Simulation summary

formula; symmetry; case; functional; remark; result; lab value
TlGaPAs; Pmm2; -; DFT-PBE; without LO-TO splitting; ω_max(Γ) 291 cm⁻¹; -
SnGeO3; C2/m; -0.75% biaxial strain in the (001) plane; r²SCAN+D3(BJ); -; directionally averaged hole effective mass (harmonic mean) 0.390 m₀; -
Pb2RuSnO6; P4/mmm; -; MACE-MPA-0 (machine-learned potential); without LO-TO splitting; ω_max(Γ) 704 cm⁻¹; -
SnCdSeTe; Pm; -; PET-OMAD-S (machine-learned potential); doubtful: it includes the strain energy of another functional's geometry; ΔHf -0.35 eV atom⁻¹; -
Gd3ZrBi5; P63/mcm; -; PBE+U; -; largest local magnetic moment (spin contribution) 6.950 μB; -
aluminum orthotantalate (AlTaO4); P21; -; DFT (LDA); doubtful; directionally averaged hole effective mass (harmonic mean) 2.268 m₀; -
Na2TaNbO6; R3; -; DFT-PBE; -; ΔHf -2.60 eV atom⁻¹; -
PbFe2HfO6; R32; -; DFT-r2SCAN; not the ground state; largest local magnetic moment (spin contribution) 4.132 μB; -
NiCu5; C2/m; +2% biaxial strain in the (001) plane; TPSS; -; electronic density of states near the Fermi level (within about 0.2 eV) 0.416 states/eV per atom; -
δ-molybdenum mononitride; P63mc; -; r²SCAN+D3(BJ); -; electronic density of states near the Fermi level (within about 0.4 eV) 0.356 states/eV per atom; -
SnSiGe2; Pm; shear strain of +3% between the [001] and [010] directions; DFT-PBE; -; "nearest-neighbor distance averaged over all atoms 2.485 Å; shortest bond length from Sn to its first coordination sphere 2.627 Å; largest Sn–ligand distance in the first coordination shell 2.701 Å"; -
Sb2Se5; P21/c; -; B3LYP; -; calculated band-gap energy 1.64 eV; -
CoAg2Cu; Pmm2; at 3 GPa; WC; -; net magnetic moment μ 0.40 μB/atom; -
LiAlSn2As4; I-4; P = 3 GPa; GLLB-SC; doubtful; average electron effective mass 0.12 m₀; -
Hf2Ti2VN5; C2/m; +2% biaxial (001) strain at constant perpendicular cell length; DFT-PBE; -; electronic density of states near the Fermi level (within about 0.2 eV) 0.390 states/eV per atom; -
NbRu2Al; P4/mmm; shear strain of +2.25% between the [110] and [001] directions; revPBE; -; "electronic density of states near the Fermi level (within about 0.2 eV) 0.320 states/eV per atom; ⟨vF⟩ 4.082 10⁵ m/s; E(ε) − E(0) 2.345 meV per atom; shear stress τ 2.217 GPa"; -
Cd3HgTe4; P-43m; -; DFT (LDA); -; bulk modulus 45 GPa; -
B1 nickel monocarbide; -; -; WC; -; electronic density of states near the Fermi level (within about 0.2 eV) 0.672 states/eV per atom; -
InAlO3; Cm; -; SevenNet-l3i5+D3(BJ) (machine-learned potential); -; V/N 11.2 Å³ per atom; -
InB6P2Sb5; R3m; -; DFT-PBEsol; -; electronic density of states near the Fermi level (within about 0.4 eV) 0.165 states/eV per atom; -
TiRh; P4/nmm; -; DFT-PBEsol; -; V/N 15.0 Å³ per atom; TiRh (P4/mmm): volume 14.60 Å³/atom (diffraction)
AlBP2; P3m1; -; DFT-r2SCAN; -; ΔHf -0.29 eV atom⁻¹; -
B2 YZn; -; -; MACE-MPA-0 (machine-learned potential); -; "isotropic shear modulus μ (Hill approximation) 31.19 GPa; E_Hill 79.11 GPa; C11 83.08 GPa; C12 43.72 GPa; C44 42.48 GPa; Poisson's ratio (Hill) 0.268"; C11 94 GPa, C12 46.5 GPa (single crystal, single-crystal measurement), C44 47.3 GPa (single crystal, single-crystal measurement)
SiPt; I-4m2; -; PET-OMAD-S (machine-learned potential); -; V/N 15.3 Å³ per atom; SiPt (Pnma): volume 14.95 Å³/atom (diffraction)